With DFT-r2SCAN, we obtain for SnCdBaO$_4$ (space group Pmc2$_1$) a mean electronic relative permittivity of 4.093 and a long-wavelength refractive index (mean over directions) of 2.023.
Calculations on Au$_3$AsSe$_4$ (space group P-43m) with DFT (LDA) (remark: without LO-TO splitting) yield a highest zone-center phonon of 174 cm⁻¹.
Calculations on CuAg$_2$Mg (space group I4/mmm) with DFT-PBEsol yield an elastic Debye temperature of 270.9 K.
With DFT-HSE06, we obtain for AlSb (space group F-43m) (+2% uniaxial strain along [110]) a lowest optical phonon at the zone centre (negative if imaginary) of 314.1 cm⁻¹.
With DSH, we obtain for Cs$_2$SeCl$_4$Br$_2$ (space group I4/mmm) (+1.5% biaxial strain in the (001) plane) a theoretical smallest direct gap of 4.281 eV.
Calculations on AgNaF$_6$ (space group R-3) with v2-sregTM yield a theoretical smallest direct gap of 1.829 eV.
Calculations on L12 Pt$_3$Ni (space group Pm-3m) with SevenNet-0 (machine-learned potential) (remark: without LO-TO splitting) yield a highest zone-center phonon of 182 cm⁻¹.
Calculations on xenotime YPO4 (space group I41/amd) with DFT-HSE06 yield a theoretical band gap of 7.85 eV. Experimentally, it has a band gap of 8.1 eV.
With r2SCAN+D3(BJ), we obtain for YSeF (space group P4/nmm) an electron effective mass of 0.39 electron masses.
Calculations on CsN$_3$ (space group R-3m) with evGW0@r2SCAN yield a theoretical smallest direct gap of 7.056 eV.
With PBEsol+DMFT, we obtain for TiAg$_2$Li$_2$Se$_4$ (space group C222) a theoretical band gap of 1.20 eV.
Calculations on Ba$_2$N$_2$Br (space group C2/c) (-2.4% uniaxial strain along [100]) with HISS yield a density of states within about 0.2 eV of the Fermi level of 0.151 states/eV per atom, an energy relative to the unstrained cell of 2.283 meV/atom and a uniaxial stress, positive in tension of -1.239 GPa.
Calculations on PtBr$_3$I (space group C2/m) with DFT (LDA) yield a theoretical band gap of 0.24 eV.
Calculations on W2IrRh (space group Pmm2) with DFT-HSE06 (remark: without LO-TO splitting) yield a highest zone-center phonon of 214 cm⁻¹.
With LDA (VWN), we obtain for IrLaMgGe$_2$ (space group I-4m2) a density of states within about 0.2 eV of the Fermi level of 0.494 states/eV per atom.
Calculations on Ga$_5$CoLa (space group P4/mmm) with DFT-HSE06 yield a formation energy of -0.37 eV per atom.
Calculations on Bi2Se3 (space group R-3c) with DFT-PBEsol yield a volume of 30.8 Å³ per atom. In the lab, Bi2Se3 (R-3m) shows a volume of 28.38 Å³/atom (diffraction).
Calculations on YIr2Zn (space group R3m) with DFT-HSE06 yield a lowest optical phonon at the zone centre (negative if imaginary) of 92.39 cm⁻¹.
Calculations on cubic perovskite FeBaO$_3$ with HISS yield a magnetic moment of 0.80 μB per atom. In experiments on it, the saturation moment per atom is 0.7 μB (cubic perovskite, powder, in a saturating field, magnetisation).
Calculations on VCr3B8 (space group P6/mmm) with DFT-PBEsol yield a magnetic moment of 0.19 μB per atom.
Calculations on Ag$_2$Ti (space group P6/mmm) with PET-OMat-S (machine-learned potential) yield a lowest optical phonon at the zone centre (negative if imaginary) of 35.94 cm⁻¹.
Calculations on La2ZnAl3 (space group R-3m) with DFT-r2SCAN yield a lowest optical phonon at the zone centre (negative if imaginary) of 101.4 cm⁻¹.
With DFT-PBEsol, we obtain for Ni$_2$Co$_2$ScMg (space group Imm2) a formation energy of -0.30 eV per atom.
Calculations on NaTlFe2Te4 (space group C2) with PET-OMat-S (machine-learned potential) (remark: doubtful: it relaxed to a cell whose proportions differ from the given one's by over 8%) yield a volume of 30.7 Å³ per atom.
Calculations on BaMgAuAg (space group R3m) with DFT-PBEsol yield a resistivity times mean free path, ρλ (mean over directions) of 15.06 10⁻¹⁶ Ω m², a resistivity times mean free path, ρλ (in the basal plane) of 12.95 10⁻¹⁶ Ω m², a resistivity times mean free path, ρλ (along c) of 22.32 10⁻¹⁶ Ω m², a Poisson's ratio (Hill average) of 0.295, a longitudinal speed of sound in a polycrystal of 3.068 km/s and a transverse speed of sound in a polycrystal of 1.654 km/s.
With optPBE-vdW, we obtain for Pt$_2$Sn$_3$S$_8$Se$_2$ (space group P3m1) (-1.5% uniaxial strain along [11-20]) a theoretical band gap of 0.32 eV.
Calculations on NSe$_2$O (space group P-1) with rVV10 (remark: without LO-TO splitting) yield a highest zone-center phonon of 765 cm⁻¹.
With DFT-PBEsol, we obtain for ScTl2InCl6 (space group R3) (+3% uniaxial strain along [1-100], other dimensions held) a static dielectric constant of 16.3.
With DFT-PBEsol, we obtain for MgCu2GeTe4 (space group I-42m) a bulk modulus of 52 GPa.
With DFT-r2SCAN, we obtain for Zn$_2$BeHg$_2$MgS$_6$ (space group Cm) a mean distance from Zn to its 4 nearest neighbours of 2.330 Å and a mean distance from Be to its 4 nearest neighbours of 2.184 Å.
Calculations on VTeSe (space group P2/m) with HSE06+D3(BJ) yield a density of states within about 0.4 eV of the Fermi level of 0.229 states/eV per atom, a spin polarisation near the Fermi level of 41.70 % and a largest spin moment on one atom of 1.748 μB.
With SevenNet-0 (machine-learned potential), we obtain for ordered Ge$_{0.5}$Si$_{5.5}$C (space group R3m) an elastic constant C44 of 39.98 GPa, a Poisson's ratio (Hill average) of 0.304, a Vickers hardness (empirical estimate) of 5.552 GPa, a longitudinal speed of sound in a polycrystal of 6.821 km/s, a transverse speed of sound in a polycrystal of 3.619 km/s and an elastic Debye temperature of 467.1 K.